{"compound": "VBO4", "space_group": "P3_121", "system": "element: V", "method": "harmonic phonons in HSE06 (as a correction to r²SCAN's)", "wavenumber of the lowest-lying q = 0 optical phonon at the HSE06 level (negative for an unstable mode) [cm-1]": 47, "ω_max(Γ) (HSE06, no LO-TO splitting) [cm-1]": 1165, "phonon ω_min over cell-doubling q (HSE06, < 0 if imaginary) [cm-1]": 41, "HSE06 most negative phonon frequency (0 if no imaginary modes) [cm-1]": 0, "HSE06 maximum phonon frequency ω_max [cm-1]": 1174, "average vibrational frequency calculated with the HSE06 hybrid functional [cm-1]": 541}
{"compound": "ZrSi2O6", "space_group": "P-31m", "method": "harmonic phonons in HSE06 (as a correction to r²SCAN's)", "wavenumber of the lowest-lying q = 0 optical phonon at the HSE06 level (negative for an unstable mode) [cm-1]": 210, "ω_max(Γ) (HSE06, no LO-TO splitting) [cm-1]": 844, "phonon ω_min over cell-doubling q (HSE06, < 0 if imaginary) [cm-1]": 103, "HSE06 most negative phonon frequency (0 if no imaginary modes) [cm-1]": 0, "maximum phonon frequency (HSE06) [cm-1]": 973, "average vibrational frequency calculated with the HSE06 hybrid functional [cm-1]": 505}
{"compound": "zircon-type hafnium silicate", "experimental value": "highest zone-centre phonon 1018 cm⁻¹ (Raman spectroscopy)", "method": "harmonic phonons in HSE06 (as a correction to r²SCAN's)", "wavenumber of the lowest-lying q = 0 optical phonon at the HSE06 level (negative for an unstable mode) [cm-1]": 150, "ω_max(Γ) (HSE06, no LO-TO splitting) [cm-1]": 1030, "phonon ω_min over cell-doubling q (HSE06, < 0 if imaginary) [cm-1]": 83, "HSE06 most negative phonon frequency (0 if no imaginary modes) [cm-1]": 0, "maximum phonon frequency (HSE06) [cm-1]": 1125, "average vibrational frequency calculated with the HSE06 hybrid functional [cm-1]": 476}
{"compound": "NbTa2B3O12", "space_group": "I4_1/amd", "method": "harmonic phonons in HSE06 (as a correction to r²SCAN's)", "wavenumber of the lowest-lying q = 0 optical phonon at the HSE06 level (negative for an unstable mode) [cm-1]": 122, "ω_max(Γ) (HSE06, no LO-TO splitting) [cm-1]": 1160, "phonon ω_min over cell-doubling q (HSE06, < 0 if imaginary) [cm-1]": 88, "HSE06 most negative phonon frequency (0 if no imaginary modes) [cm-1]": 0, "maximum phonon frequency (HSE06) [cm-1]": 1189, "average vibrational frequency calculated with the HSE06 hybrid functional [cm-1]": 554}